DFT results

Task: estimate the HISS+SOC result for MoNi2 [Cmcm].
Answer: mean atomic volume 11.7 Å³ per atom

Q: What does r2SCAN meta-GGA give for SiB6 [Pm-3m, #221]?
A: The mean atomic volume is 10.1 Å³ per atom.
In experiments on it, the volume is 10.06 Å³/atom (diffraction).